DFT (PBE) gives LiNbSe3 (space group C2/c) (remark: doubtful: it includes the strain energy of another functional's geometry) a formation enthalpy of -0.76 eV/atom.
DFT (PBEsol) gives ordered Ga$_{0.5}$Al$_{0.5}$P (space group Pmn2$_1$) (-3% biaxial strain in the (001) plane) a distance from Al to its farthest first-shell neighbor of 2.343 Å and a strain perpendicular to the (001) plane of 2.818 %.
DFT (PBE) gives Nb$_3$W$_2$Mo (space group P3m1) (-1.6% uniaxial strain along [11-20]) an average Poisson strain of 0.586 %.
DFT (PBE) gives Ge$_2$N$_2$O (space group Cmc2$_1$) (-2% biaxial strain in the (010) plane) a mean atomic volume of 13.9 Å3/atom. As measured, unstrained Ge2N2O (Cmc21) has a volume of 13.68 Å³/atom (diffraction).